Task: estimate the r2SCAN+rVV10 result for Rb4LiCe3Se8 (space group R-3m).
Answer: magnetic moment at the Ce site 0.42 Bohr magnetons

Task: estimate the r2SCAN meta-GGA result for Ru2FeTa (space group P4/mmm).
Answer: D(EF) with spin-orbit interaction 0.30 per eV per atom and cohesive energy per atom with spin-orbit coupling (SOC) 6.37 eV per atom

Task: estimate the r2SCAN meta-GGA result for PtRuMg4Ge2 (space group P-6m2).
Answer: D(EF) with spin-orbit interaction 0.21 per eV per atom

Task: estimate the r2SCAN meta-GGA result for LaSbO3 (space group R3m).
Answer: incompressibility 50 GPa

Task: estimate the r2SCAN meta-GGA result for K2CeP2O8 (space group I41/amd).
Answer: rate of change of the band gap with pressure 49.6 meV/GPa, calculated volumetric deformation potential of the energy gap -3.64 eV, calculated direct-gap volume deformation potential aV -3.66 eV and inverse volume compressibility 73.3 GPa
In experiments on K2CeP2O8 (monoclinic, P21/c), the bulk modulus is 52 GPa (high-pressure powder XRD).

Q: What does r2SCAN meta-GGA give for ZnLi10P4S16 (space group P1)?
A: The average Bader volume per Li atom is 3.8 Å³, the average Bader volume per Zn atom is 13.6 Å³, the average Bader volume per P atom is 10.3 Å³ and the average Bader volume per S atom is 32.8 Å³.

Task: estimate the r2SCAN+rVV10 result for RaCm2Si2S8 (space group Cc).
Answer: E_hull 4 meV/atom, E_coh 5.06 eV per atom, ρ_calc 5.39 g cm⁻³, net magnetic moment 14 μB per formula unit and formation energy per atom including spin-orbit coupling -1.647 eV per atom

Task: estimate the r2SCAN meta-GGA result for Pd13V3 (space group Amm2).
Answer: electron occupation of the 3d subshell per vanadium atom 3.6, occupied V 3d band center relative to the Fermi level -2.03 eV, electron occupation of the 4d subshell per palladium atom 9.3 and occupied Pd 4d band center relative to the Fermi level -2.95 eV